At the GGA-PBE level, NaIn (Pmmn, orthorhombic) shows a N(E) within ~0.2 eV of E_F of 0.369 states/eV per atom. According to PBE+D3(BJ), δ-Sb2Te ((0001) biaxial strain, ε_∥ = +1%, ε_⊥ = 0) has an average distance from each atom to its closest neighbor of 3.005 Å, a shortest Te–neighbor distance in the first coordination shell of 3.026 Å and a longest Te bond length in the first coordination shell of 3.432 Å. At the GFN1-xTB (tight binding) level, w-indium mononitride (-0.5% [0001] uniaxial strain) shows an atomic volume of 17.4 Å³ per atom. Experimentally, unstrained InN (P63mc) has a volume of 15.39 Å³/atom (diffraction). At the MS2 level, CuPt-ordered InGaP2 shows an atomic volume of 23.1 Å³ per atom. At the vdW-DF-cx level, manganous chloride (MnCl2) (C2/m, monoclinic) (+1% [100] uniaxial strain) shows a largest local spin magnetic moment μ_spin of 4.569 Bohr magnetons, an elastic strain energy of 0.327 meV/atom and an axial stress under uniaxial loading (tensile positive) of 0.476 GPa. According to GGA-PBEsol, LiBiZr2Se6 (Pmm2) (at 2 GPa) has an atomic volume of 27.2 Å³ per atom. At the DFT-LDA level, hcp aluminium (P6_3/mmc, hexagonal) shows a N(E) within ~0.2 eV of E_F of 0.404 states/eV per atom and a Fermi-surface average of v_F of 15.08 10⁵ m/s. At the GGA-PBEsol level, MgZn3O4 (P3m1, trigonal) (-3.6% biaxial strain parallel to (0001)) shows a perpendicular strain ε_⊥ along the (0001) normal of 3.555 %. According to MACE-MPA-0 (machine-learned potential), Nb2RuAg (P4/mmm, tetragonal) (remark: without LO-TO splitting) has an ω_max(Γ) of 159 cm-1. According to GGA-PBE, CoNiO2 (P2/m) (-2% biaxial strain in the (010) plane) has a mean in-plane normal stress in the tension-positive convention of -5.498 GPa. At the GGA-PBE level, zinc-blende indium monoantimonide (+2% biaxial strain parallel to (111)) shows a min. optical phonon freq. at Γ (imag. as negative) of 156.8 cm-1. According to DFT-LDA, CdZn3O4 (C2/m, monoclinic) has a formation energy per atom of -1.45 eV per atom.